Calculations on Au5Sr [#191] (under uniaxial strain of -1.5% in the [0001] direction) with DFT-PBE yield a volume of 21.8 Å^3/atom. Experiment gives unstrained Au5Sr (P6/mmm) a volume of 21.10 Å³/atom (diffraction). Calculations on HfN4TaV2 [#156] with DFT-PBE yield a density of 10.71 g/cm³, a mean NN distance of 2.139 Å, a lattice parameter along the a axis of 2.937 Å, a lattice constant c of 21.48 Å and an average of the 6 shortest interatomic distances from the V site of 2.115 Å. Calculations on Al2InSb3 [#156] (under uniaxial strain of +0.5% in the [1-100] direction) with DFT-PBE (remark: without LO-TO splitting) yield a highest-frequency Γ mode without LO–TO splitting of 308 cm-1. Calculations on HfMoN5Nb2Zr [#44] with DFT-PBE yield a formation energy per atom of -1.15 eV/atom. With PW91, we obtain for HfSSe [#160] (cell parameters taken from MoSSe) a DOS near E_F (about ±0.2 eV) of 0.614 states/eV per atom and a Fermi-surface average of v_F of 3.053 10⁵ m/s. With PW91, we obtain for a 2D form of PbO2 (lead dioxide) an ionization energy of 8.17 eV. Calculations on AlGaB2N4 [Amm2] (+2% uniaxial strain along [001]) with DFT-PBEsol yield a static k value of 10.5. Calculations on SmPd2Al2 [I4/mmm] with DFT-PBE yield a density of 6.988 g/cm³, a mean NN distance of 2.683 Å, a lattice parameter along the a axis of 4.353 Å, a lattice constant c of 10.46 Å and an average of the 5 shortest interatomic distances from the Al site of 2.554 Å.